DFT results

Calculations on magnesium tin nitride (MgSnN$_{2}$) (R3m) (at 2.5 GPa) with GGA-PBE yield a lowest optical phonon at the zone centre (negative if imaginary) of 119.8 cm⁻¹.
Calculations on InNi$_{2}$Ti (Fm$\bar{3}$m) (ε$_{biax}$ = +1.5% in the (001) plane, all other strains zero) with MACE-MPA-0 (machine-learned potential) yield an energy relative to the unstrained cell of 5.422 meV/atom and a mean in-plane stress, positive in tension of 3.886 GPa.
With GGA-PBEsol, we obtain for Al$_{4}$AsP$_{3}$ (R3m) (+1% strain along [11$\bar{2}$0], no Poisson relaxation) a hole mass (harmonic mean over directions) of 0.369 m_e, an energy relative to the unstrained cell of 0.929 meV/atom and a uniaxial stress, positive in tension of 1.476 GPa.
Calculations on InN$_{7}$Sc$_{6}$ (R$\bar{3}$m) with r2SCAN meta-GGA yield a theoretical smallest direct gap of 1.588 eV.
Calculations on Mo$_{3}$S$_{8}$V (Pmm2) ((010)-plane biaxial strain: +0.5%) with PBE+D3(BJ) yield a lattice constant a of 3.164 Å, a lattice constant b of 11.84 Å, a lattice constant c of 5.488 Å, a density of 4.809 g/cm³, a mean distance to the nearest neighbour of 2.378 Å and a shortest distance from V to its first shell of neighbours of 2.342 Å.
With GGA-PBE, we obtain for HfO$_{8}$Zr$_{3}$ (I$\bar{4}$2m) ((110)-plane biaxial strain: +1.6%) a hole mass (harmonic mean over directions) of 1.374 m_e, an energy relative to the unstrained cell of 3.132 meV/atom and a mean in-plane stress, positive in tension of 2.445 GPa.
With SevenNet-l3i5 (machine-learned potential), we obtain for NbMoCN (P3m1) (P3m1 order with 62% unlike pairs) a formation energy of -0.4 eV per atom.
Calculations on zinc-blende cadmium(II) selenide (ε$_{biax}$ = +2% in the (001) plane, all other strains zero) with r2SCAN+rVV10 yield a mean electron effective mass of 0.08 electron masses. Measurements on CdSe (F-43m) find an electron mass of 0.119 m_e (film, doped, 10.5 nm, 4.2 K, cyclotron resonance).
With GGA-PBEsol, we obtain for Ag$_{2}$CuIn (P3m1) ((0001)-plane biaxial strain: +1.5%) a theoretical band gap of 0.0 eV.
Calculations on GaP (R-3m) with r2SCAN meta-GGA yield a theoretical band gap of 1.0 eV. In the lab, GaP (phase not stated) shows a band gap of 2.26 eV (near room temperature).
Calculations on HfPdSe$_{4}$ (P2/m) ((100)-plane biaxial strain: +2%) with rev-vdW-DF2 yield a lattice constant a of 5.745 Å, a lattice constant b of 3.827 Å, a lattice constant c of 6.292 Å, a density of 7.213 g/cm³, a mean distance to the nearest neighbour of 2.597 Å and a shortest distance from Hf to its first shell of neighbours of 2.662 Å.
Calculations on Pd3Nb2Se8 (Pbam) (-2% biaxial strain in the (001) plane) with GGA-PBEsol yield an energy relative to the unstrained cell of 3.089 meV/atom and a mean in-plane stress, positive in tension of -1.131 GPa.
With GGA-PBE, we obtain for B$_{2}$CoW$_{2}$ (Immm) (+1% strain along [100], no Poisson relaxation) a density of states within about 0.2 eV of the Fermi level of 0.484 states/eV per atom.
Calculations on Sn2C (Imma) (on the lattice of Ge2C) with GGA-PBE yield a density of states within about 0.2 eV of the Fermi level of 0.392 states/eV per atom.
With GGA-PBEsol, we obtain for GeInSbSe$_{4}$ (I$\bar{4}$m2) (fixed GeBiSbSe$_{4}$ cell) a mean distance to the nearest neighbour of 2.745 Å and a mean distance from the In site to its 6 nearest neighbours of 2.807 Å.
With GFN1-xTB (tight binding), we obtain for 2H-GeSi a shear modulus (Hill average) of 37.86 GPa, a Young's modulus (Hill average) of 97.35 GPa, an energy relative to the Imm2 structure of 25.33 meV/atom, a Poisson's ratio (Hill average) of 0.285 and a Vickers hardness (empirical estimate) of 5.717 GPa.